Calculated properties

half-Heusler LiAlSi
functional: derived from r2SCAN and from AFQMC on cohesion (with the RPA's size correction)
cohesive energy density (CED) by auxiliary-field QMC: 0.2067 eV/Å³

Sr5Ga2 in C2/c
functional: DFT-r2SCAN
V/N: 40.6 A^3/atom

CsCl-type ZrCo
functional: DFT-r2SCAN
bulk modulus B_0: 133 GPa
measured: bulk modulus 140 GPa (polycrystal, 296 K, ultrasonic)

In2AlN3 in P6_3mc, treated as non-magnetic
functional: DFT-r2SCAN
V/N: 13.8 A^3/atom

Bi2GeO5 in Cmc2_1
functional: r2SCAN+rVV10
ρ_calc: 8.26 g/cm^3
energy above the convex hull of competing phases: -1 meV/atom
cohesive energy (E_coh): 4.52 eV per atom

Ir2Ge3 (11-23) surface in R-3c
functional: DFT-r2SCAN
surface energy σ: 1.18 J m⁻²

SrBi2Mo4O16 in C2/c
functional: DFT-HSE06
calculated energy gap: 3.81 eV

NaCu3Ni4O12 in Im-3
functional: DFT-r2SCAN
V/N: 8.9 A^3/atom

CsCl-type PdCu
functional: DFT-r2SCAN
formation energy from the elements: -0.12 eV per atom
measured: formation enthalpy -25.3 kJ/mol

Ba(ClO3)2·H2O in C2/c
functional: DFT-r2SCAN
ρ_calc: 3.25 g/cm^3
energy above the convex hull of competing phases: 97 meV/atom
cohesive energy (E_coh): 3.35 eV per atom
measured: density 3.18 g/cm³ (monoclinic, 298 K)

BaAg3F6 in Cmmm
functional: DFT-HSE06
calculated energy gap: 1.25 eV

ordered CdTe0.2S0.8 in I-4
functional: r2SCAN+rVV10
G: 16 GPa
E: 43 GPa